Calculated properties

Q: What does rev-vdW-DF2 give for orthorhombic Cu$_{2}$InNiF$_{8}$ in No. 65?
A: The mass density is 4.899 g/cm^3, the ⟨d$_{NN}$⟩ is 2.048 angstrom, the lattice constant a is 6.717 angstrom, the b is 7.157 angstrom, the c is 6.382 angstrom and the ⟨d$_{NN}$⟩ (Cu site, 6-fold coordination) is 2.121 angstrom.

Q: What does r2SCAN+D3(BJ) give for monoclinic HfZrVTe$_{6}$ in No. 8 (spins ferromagnetic)?
A: The total magnetic moment per atom is 0.19 μ_B/atom.

Task: estimate the mBEEF result for cubic Pb$_{2}$CoSbO$_{6}$ in No. 225.
Answer: ΔH$_{f}$ -1.24 eV per atom

Task: estimate the PET-OMAD-S+D3(BJ) (machine-learned potential) result for monoclinic C$_{28}$H$_{14}$O$_{6}$ in No. 14 (at 2 GPa).
Answer: average volume per atom 8.6 Å^3/atom
As measured, C28H14O6 (P21/c) at ambient pressure has a volume of 10.24 Å³/atom (diffraction).

Task: estimate the MACE-MPA-0 (machine-learned potential) result for monoclinic BaAl$_{4}$O$_{7}$ in No. 15 (+1.2% uniaxial strain along [001]).
Answer: average volume per atom 14.4 Å^3/atom

Task: estimate the hybrid DFT (HSE06) result for tetragonal SrAuGe$_{3}$ in No. 107.
Answer: ΔH$_{f}$ -0.39 eV per atom

Q: What does DFT-PBEsol give for monoclinic PtPdNi$_{2}$SiGe$_{3}$ in No. 6 (-1.6% uniaxial strain along [001])?
A: The average volume per atom is 14.2 Å^3/atom.

Q: What does hybrid DFT (HSE06) give for monoclinic BaAg$_{2}$GeS$_{3}$Se in No. 4?
A: The mass density is 5.017 g/cm^3, the ⟨d$_{NN}$⟩ is 2.432 angstrom, the lattice constant a is 7.132 angstrom, the b is 6.809 angstrom, the c is 8.192 angstrom and the β (conventional cell) is 90.60 degrees.

Task: estimate the DFT (r2SCAN) result for n = 2 Ruddlesden–Popper Sr$_{3}$Ti$_{2}$O$_{7}$.
Answer: electron effective mass m* 0.64 m_0

Task: estimate the DFT-PBEsol result for rhombohedral KBiHf$_{2}$O$_{6}$ in No. 146.
Answer: average volume per atom 13.7 Å^3/atom

Q: What does r2SCAN+rVV10 give for triclinic ordered Sr$_{0.5}$Ca$_{0.5}$Sn$_{0.5}$Ge$_{0.5}$Se$_{2}$ in No. 2?
A: The electron effective mass m* is 0.43 m_0.

Task: estimate the DFT-PBEsol result for orthorhombic PtNi$_{7}$ in No. 65 (+2.4% biaxial strain in the (001) plane, other dimensions held).
Answer: ⟨d$_{NN}$⟩ 2.499 angstrom, shortest bond length from Ni to its first coordination sphere 2.484 angstrom and largest Ni–ligand distance in the first coordination shell 2.638 angstrom

Task: estimate the SCAN result for γ′-AlCo$_{3}$.
Answer: average volume per atom 11.5 Å^3/atom

Task: estimate the RPA@PBEsol result for L12 MnPt3 in Pm-3m (remark: doubtful: it includes the strain energy of another functional's geometry).
Answer: ΔH$_{f}$ -0.46 eV per atom

Q: What does GW (G0W0@HSE06) give for orthorhombic ZrSeTe in No. 24?
A: The strong-absorption edge at α = 10 × 10⁴ cm⁻¹ is 2.774 eV, the reflectance (589 nm) is 22.11 %, the n(589 nm) is 2.775, the k at 589 nm is 0.000, the n(193 nm) is 1.461 and the k at 193 nm is 1.514.

Q: What does MACE-MPA-0 (machine-learned potential) give for tetragonal CaSc$_{2}$Ni in No. 123?
A: The modulus of rigidity (Hill average) is 24.53 GPa, the Young's modulus (Voigt–Reuss–Hill average) is 63.11 GPa, the elastic stiffness constant C$_{11}$ is 102.6 GPa, the elastic stiffness constant C$_{12}$ is 23.28 GPa, the elastic stiffness constant C$_{13}$ is 29.01 GPa and the elastic stiffness constant C$_{33}$ is 77.42 GPa.

Q: What does hybrid DFT (HSE06) give for tetragonal Co$_{4}$RuSi$_{5}$ in No. 83?
A: The ΔH$_{f}$ is -0.25 eV per atom.

Q: What does r2SCAN+D3(BJ) give for C12H16CdN2Te8 in C2/m?
A: The mass density is 3.403 g/cm^3, the ⟨d$_{NN}$⟩ is 1.452 angstrom, the lattice constant a is 14.80 angstrom, the b is 8.877 angstrom, the c is 11.08 angstrom and the β (conventional cell) is 117.7 degrees.

Q: What does LDA (VWN) give for MnPd2Ga in Fm-3m?
A: The total magnetic moment per atom is 1.00 μ_B/atom.

Task: estimate the vdW-DF2 result for tetragonal Pb$_{3}$Zn$_{3}$S$_{2}$Te$_{4}$ in No. 99 (on the lattice of Pb3Cd3S2Te4).
Answer: density of states N(E) averaged over approximately E$_{F}$ ± 0.4 eV 0.362 states/eV per atom

Q: What does MS0 give for MgYRh2Sn2 in P-3m1?
A: The density of states N(E) averaged over approximately E$_{F}$ ± 0.2 eV is 0.441 states/eV per atom.

Q: What does DFT (LDA) give for SnGeS3 in P-31m?
A: The density of states N(E) averaged over approximately E$_{F}$ ± 0.2 eV is 0.397 states/eV per atom.

Q: What does LDA (VWN) give for cubic Ga$_{4}$As$_{3}$Bi in No. 215?
A: The calculated VBM–CBM gap is 0.00 eV.

Task: estimate the DFT (LDA) result for triclinic Rh$_{4}$Au$_{2}$Ni$_{5}$ in No. 2 (on the lattice of Co2Rh4Ni5).
Answer: density of states N(E) averaged over approximately E$_{F}$ ± 0.4 eV 1.556 states/eV per atom and highest spin moment of any atom 0.002 Bohr magnetons

Task: estimate the optB88-vdW result for hexagonal MgMoN$_{2}$ in No. 194 (+3% biaxial strain in the (0001) plane, other dimensions held).
Answer: calculated minimum direct band gap 1.572 eV

Task: estimate the PET-MAD-S 1.6+D3(BJ) (machine-learned potential) result for monoclinic In$_{2}$Ga$_{4}$Te$_{5}$Se in No. 8 (-1.5% biaxial strain in the (010) plane).
Answer: average volume per atom 30.3 Å^3/atom

Q: What does MACE-MPA-0 (machine-learned potential) give for trigonal V$_{3}$WSi$_{2}$C$_{6}$ in No. 156 (P3m1 order with 8% unlike pairs)?
A: The energy measured from that of the P3m1 ordering with an unlike-pair fraction of 0% is -7.030 meV/atom.

Task: estimate the DFT (r2SCAN) result for tetragonal YTi$_{2}$BiO$_{6}$ in No. 107.
Answer: total magnetic moment per atom 0.17 μ_B/atom

Task: estimate the WC result for monoclinic Ca$_{2}$CrSbO$_{6}$ in No. 12 (spins up-up-down).
Answer: total magnetic moment per atom 0.10 μ_B/atom
Experimentally, Ca2CrSbO6 (P21/c) has a saturation moment per atom of 0.236 μB (powder, 5 K, magnetometry).

Task: estimate the PBEsol+SOC result for trigonal Co$_{3}$Pt$_{2}$Ni in No. 156.
Answer: density of states N(E) averaged over approximately E$_{F}$ ± 0.2 eV 1.077 states/eV per atom, highest spin moment of any atom 1.884 Bohr magnetons and magnitude of the largest atomic orbital magnetic moment 0.091 Bohr magnetons

Q: What does PET-OMat-S (machine-learned potential) give for monoclinic Rh$_{2}$Co in No. 12?
A: The average volume per atom is 13.2 Å^3/atom.

Task: estimate the DFT (r2SCAN) result for cubic barium disilicide (remark: without LO-TO splitting).
Answer: highest phonon wavenumber at q = 0 (without LO–TO splitting) 351 cm⁻¹
Measurements on BaSi2 (orthorhombic, Pnma) find a highest zone-centre phonon of 486 cm⁻¹ (film, Raman microscopy).